Computed values

ZnLi₂SiGeO₆ (P2) by DFT (PBE) => ρ 3.036 g/cc, average nearest-neighbor distance 1.757 Å, lattice parameter along the a axis 5.282 Å, b-axis length 5.973 Å, lattice parameter c 5.464 Å, ∠(a, c) of the conventional cell 118.9 °
Ti₃ZrS₅O₃ (Amm2) by DFT (PBE) => ρ 3.413 g/cc, average nearest-neighbor distance 2.081 Å, lattice parameter along the a axis 6.590 Å, b-axis length 8.350 Å, lattice parameter c 7.837 Å, average bond length from O to its 3 closest atoms 2.072 Å
ordered LiTa₀.₅Nb₀.₅O₃ (R3) by DFT (r2SCAN) => ρ 6.045 g/cc, average nearest-neighbor distance 1.924 Å, lattice parameter along the a axis 5.136 Å, lattice parameter c 13.84 Å, average bond length from Nb to its 6 closest atoms 2.001 Å, average bond length from Ta to its 6 closest atoms 1.997 Å
Cs2CaHgF6 (Fm-3m) by DFT (PBE) => ρ 5.199 g/cc, average nearest-neighbor distance 2.481 Å, lattice parameter along the a axis 9.255 Å, average bond length from Hg to its 6 closest atoms 2.354 Å, average bond length from Ca to its 6 closest atoms 2.274 Å
Mo₄O₂Se₃Te₃ (Pm) by rev-vdW-DF2 => ρ 7.051 g/cc, average nearest-neighbor distance 2.372 Å, lattice parameter along the a axis 5.641 Å, b-axis length 3.247 Å, lattice parameter c 13.34 Å, ∠(a, c) of the conventional cell 93.41 °
ordered Sn₀.₃₇₅Si₀.₆₂₅ (P4̄3m) by DFT (PBEsol) => ρ 4.118 g/cc, average nearest-neighbor distance 2.468 Å, lattice parameter along the a axis 5.850 Å, average bond length from Si to its 4 closest atoms 2.508 Å, average bond length from Sn to its 4 closest atoms 2.581 Å
NbScO₄ (Cmc2₁) by DFT (PBE) => ρ 4.278 g/cc, average nearest-neighbor distance 1.943 Å, lattice parameter along the a axis 3.698 Å, b-axis length 16.15 Å, lattice parameter c 5.248 Å, average bond length from Nb to its 6 closest atoms 2.015 Å
Ag4Al3InTe8 (C2) by DFT (r2SCAN) => ρ 5.430 g/cc, average nearest-neighbor distance 2.684 Å, lattice parameter along the a axis 9.064 Å, b-axis length 12.27 Å, lattice parameter c 9.064 Å, ∠(a, c) of the conventional cell 90.00 °
Pt₃PdAs₈ (R3̄) by DFT (r2SCAN) => ρ 9.857 g/cc, average nearest-neighbor distance 2.448 Å, lattice parameter along the a axis 8.509 Å, lattice parameter c 10.41 Å, average bond length from Pt to its 6 closest atoms 2.510 Å, average bond length from Pd to its 6 closest atoms 2.514 Å
Ga₃AsP₂ (Cmc2₁) by DFT (PBEsol) => ρ 4.582 g/cc, average nearest-neighbor distance 2.367 Å, lattice parameter along the a axis 3.886 Å, b-axis length 20.17 Å, lattice parameter c 6.400 Å, average bond length from P to its 4 closest atoms 2.362 Å
InGa3N4 (P-43m) by DFT (PBE) => ρ 6.176 g/cc, average nearest-neighbor distance 2.008 Å, lattice parameter along the a axis 4.675 Å, average bond length from In to its 4 closest atoms 2.139 Å, average bond length from Ga to its 4 closest atoms 1.989 Å
Ga₃CaSr₂Ge₃H₃ (R3) by DFT (PBEsol) => ρ 4.952 g/cc, average nearest-neighbor distance 2.099 Å, lattice parameter along the a axis 7.213 Å, lattice parameter c 14.41 Å, average bond length from Ca to its 3 closest atoms 2.348 Å, average bond length from Sr to its 3 closest atoms 2.476 Å
HfTiSn2S5Se3 (Pm) by r2SCAN+D3(BJ) => ρ 5.108 g/cc, average nearest-neighbor distance 2.537 Å, lattice parameter along the a axis 6.415 Å, b-axis length 3.637 Å, lattice parameter c 12.00 Å, ∠(a, c) of the conventional cell 91.08 °
Bi₄O₄TeSe (Cmmm) by DFT (PBEsol) => ρ 9.618 g/cc, average nearest-neighbor distance 2.526 Å, lattice parameter along the a axis 5.549 Å, b-axis length 12.41 Å, lattice parameter c 5.549 Å, average bond length from Se to its 20 closest atoms 3.587 Å
Mg3HgTe4 (P-43m) by DFT (PBEsol) => ρ 4.844 g/cc, average nearest-neighbor distance 2.789 Å, lattice parameter along the a axis 6.453 Å, average bond length from Mg to its 4 closest atoms 2.784 Å, average bond length from Hg to its 4 closest atoms 2.826 Å
GaAlIn₄P₆ (P1) by DFT (PBEsol) => ρ 4.357 g/cc, average nearest-neighbor distance 2.437 Å, lattice parameter along the a axis 8.102 Å, b-axis length 8.114 Å, lattice parameter c 10.71 Å, average bond length from Ga to its 4 closest atoms 2.389 Å
InPd₂Ca₂ (C2/c) by DFT (r2SCAN) => ρ 5.878 g/cc, average nearest-neighbor distance 2.840 Å, lattice parameter along the a axis 10.16 Å, b-axis length 5.741 Å, lattice parameter c 8.167 Å, ∠(a, c) of the conventional cell 104.7 ° [observed: a = 10.176, b = 5.741, c = 8.127 Å (X-ray powder and single-crystal diffraction, on the paper's own axes)]
ordered KTa₀.₅Nb₀.₅O₃ (R3m) by DFT (PBE) => ρ 5.621 g/cc, average nearest-neighbor distance 2.099 Å, lattice parameter along the a axis 5.715 Å, lattice parameter c 14.04 Å, average bond length from Nb to its 3 closest atoms 1.923 Å, average bond length from Ta to its 3 closest atoms 1.929 Å
ordered Mg₀.₂₅Zn₀.₇₅Sn₀.₅Si₀.₅N₂ (C2) by DFT (PBE) => ρ 5.322 g/cc, average nearest-neighbor distance 1.885 Å, lattice parameter along the a axis 6.602 Å, b-axis length 8.964 Å, lattice parameter c 6.602 Å, ∠(a, c) of the conventional cell 90.00 °
AuCo₃ (Pm3̄m) by DFT (PBEsol) => ρ 12.85 g/cc, average nearest-neighbor distance 2.575 Å, lattice parameter along the a axis 3.642 Å, average bond length from Au to its 12 closest atoms 2.575 Å, average bond length from Co to its 12 closest atoms 2.575 Å
ordered AlSb₀.₅P₀.₁As₀.₄ (P1) by DFT (PBEsol) => ρ 3.916 g/cc, average nearest-neighbor distance 2.496 Å, lattice parameter along the a axis 7.222 Å, b-axis length 7.223 Å, lattice parameter c 11.03 Å, average bond length from P to its 4 closest atoms 2.411 Å
Pd₆SiGe₂ (P6̄) by DFT (PBEsol) => ρ 10.34 g/cc, average nearest-neighbor distance 2.477 Å, lattice parameter along the a axis 6.603 Å, lattice parameter c 3.455 Å, average bond length from Ge to its 9 closest atoms 2.591 Å, average bond length from Si to its 9 closest atoms 2.523 Å
CsRbSr2Cl6 (Amm2) by DFT (PBE) => ρ 2.917 g/cc, average nearest-neighbor distance 3.002 Å, lattice parameter along the a axis 10.81 Å, b-axis length 4.366 Å, average bond length from Cs to its 8 closest atoms 3.607 Å, average bond length from Rb to its 8 closest atoms 3.501 Å
ordered Al₀.₇₅In₁.₂₅O₃ (P1) by DFT (PBE) => ρ 6.454 g/cc, average nearest-neighbor distance 1.978 Å, lattice parameter along the a axis 5.225 Å, b-axis length 5.386 Å, lattice parameter c 7.747 Å, average bond length from In to its 6 closest atoms 2.243 Å